First-principles data

GaMgB$_2$C$_2$ [Pmm2, no. 25], in the unit cell of MgAlB$_2$C$_2$; PBEsol; mean nearest-neighbor separation: 1.848 Å; average nearest-neighbor distance at the 12-coordinate Ga site: 2.734 Å
Ga$_4$Ru$_3$ [C2/m, no. 12]; PBEsol (remark: without LO-TO splitting); highest Γ-point phonon frequency: 268 1/cm
AlN [Fm$\bar{3}$m, no. 225], shear strain of +3.6% between the [001] and [110] directions; PBE+D3(BJ); relative permittivity ε$_r$ (electronic contribution, averaged over directions): 5.153 [observed: unstrained AlN (P63mc): electronic permittivity = 4.6]
GaB$_2$N$_2$P [P3m1, no. 156], pressurized to 15 GPa; PBEsol; volume per atom: 9 Å3/atom
CuCoW$_2$ [P4/mmm, no. 123]; SevenNet-0 (machine-learned potential); lowest zone-center optical phonon frequency (negative if imaginary): -67.16 1/cm
1T-HfS2 [P-3m1], +0.5% biaxial strain in the (0001) plane; PBE+D3(BJ); unit cell dimension a: 3.623 Å; c lattice constant: 5.735 Å; crystal density: 6.179 g/cm³; mean nearest-neighbor separation: 2.545 Å; smallest first-neighbour distance of hafnium: 2.545 Å; longest Hf bond length in the first coordination shell: 2.545 Å [observed: unstrained HfS2 (P-3m1): density = 6.03 g/cm³; unstrained HfS2 (octahedral coordination, P-3m1): a = 3.635, c = 5.837 Å]
ordered NiGe$_{0.5}$Si$_{0.5}$ [Pmm2, no. 25]; PET-OMat-S (machine-learned potential); volume per atom: 14 Å3/atom
NiPt$_5$Ge$_3$Si [Amm2, no. 38], -1% [100] uniaxial strain; PBEsol; unit cell dimension a: 7.291 Å; unit cell dimension b: 3.480 Å; c lattice constant: 11.99 Å; crystal density: 13.97 g/cm³; mean nearest-neighbor separation: 2.461 Å; smallest first-neighbour distance of germanium: 2.460 Å
AlB$_2$N$_3$ [Cmc2$_1$, no. 36]; GLLB-SC; harmonic average of the effective mass of holes over crystal directions: 0.947 m_e
ZnAuOsTa [P4mm, no. 99], pressurized to 8 GPa; revTPSS; calculated VBM–CBM gap: 0.0 eV
V$_2$ScYO$_6$ [P$\bar{3}$m1, no. 164]; PBEsol (remark: doubtful: it includes the strain energy of another functional's geometry); E$_{form}$: -2.9 eV/atom
Sn6S3Se2Te [P2/m]; PBEsol; E$_{form}$: -0.4 eV/atom
ordered W$_{0.75}$Mo$_{0.25}$Se$_2$ [P$\bar{6}$m2, no. 187], +1% [11$\bar{2}$0] uniaxial strain; GFN1-xTB (tight binding); calculated E$_g$^dir: 1.258 eV
ordered Mg$_{0.5}$Zn$_{0.5}$O [P3m1, no. 156], P3m1 ordering, 17% unlike pairs; MACE-MPA-0+D3(BJ) (machine-learned potential); energy relative to the P3m1 ordering with 33% unlike pairs: 1.340 meV atom⁻¹
Mo$_2$NbHfC$_2$ [P3m1, no. 156]; PET-OMat-S (machine-learned potential); E$_{form}$: -0.4 eV/atom
SnSe [F-43m]; PET-OMAD-S (machine-learned potential); relative energy (rocksalt phase = 0): 320.2 meV atom⁻¹
Sn$_2$CaSrO$_6$ [Imm2, no. 44]; SevenNet-l3i5+D3(BJ) (machine-learned potential); E$_{form}$: -2.3 eV/atom
SnGe$_2$HfO$_8$ [Cmm2, no. 35]; PET-MAD-S 1.6 (machine-learned potential); lowest zone-center optical phonon frequency (negative if imaginary): 100.3 1/cm
monoclinic Nb$_6$C$_5$; PBE; volume per atom: 12 Å3/atom [observed: volume = 12.00 Å³/atom (diffraction)]
ScTeCl, sheet, on the lattice of GaTeCl; r2SCAN+rVV10; calculated VBM–CBM gap: 2.2 eV
M'-YTaO4 [P2/c], +1% biaxial strain in the (100) plane, other dimensions held; TPSS; harmonic average of the effective mass of holes over crystal directions: 1.931 m_e
AlZr$_6$SiC$_4$ [P$\bar{6}$m2, no. 187]; PET-OMat-S (machine-learned potential); bulk modulus: 150 GPa
In$_6$TeS$_2$Se$_3$, 2D form; r2SCAN (remark: doubtful); ionization potential: 6.1 eV
ZnNiN$_2$Cl$_2$ [Amm2, no. 38]; r2SCAN+rVV10; DOS within ~0.2 eV of E$_F$: 0.397 states/eV per atom
HfO$_2$ [Pca2$_1$, no. 29], biaxially strained by -2.4% in the (001) plane; RPBE; E(ε) − E(0): 18.33 meV atom⁻¹; average in-plane stress (tensile positive): -10.84 GPa
Cu$_2$LiP$_2$ [I4/mmm, no. 139]; PBE+D3(BJ); DOS within ~0.2 eV of E$_F$: 0.187 states/eV per atom
Na2Te [Fm-3m]; HSE06@PBE; calculated E$_g$^dir: 2.791 eV
FeCd$_2$SiO$_5$ [P4/nmm, no. 129]; PBE+U; highest spin magnetic moment among all atomic sites: 3.740 μ_B
ordered Cu$_2$Sb$_{0.25}$As$_{0.75}$ [Amm2, no. 38], biaxially strained by +0.5% in the (010) plane; PBEsol; DOS within ~0.4 eV of E$_F$: 0.314 states/eV per atom
rock-salt LaTe [Fm-3m]; MACE-MPA-0 (machine-learned potential); volume per atom: 34 Å3/atom [observed: volume = 33.11 Å³/atom (diffraction)]
HfZrPb$_2$O$_6$ [Pmm2, no. 25]; SevenNet-l3i5 (machine-learned potential); E$_{form}$: -2.5 eV/atom
CdSnO2 [I4mm], on the lattice of MgSnO2; PBE+D3(BJ) (remark: doubtful); relative permittivity ε$_r$ (electronic contribution, averaged over directions): 5.617; direction-averaged n(0): 2.370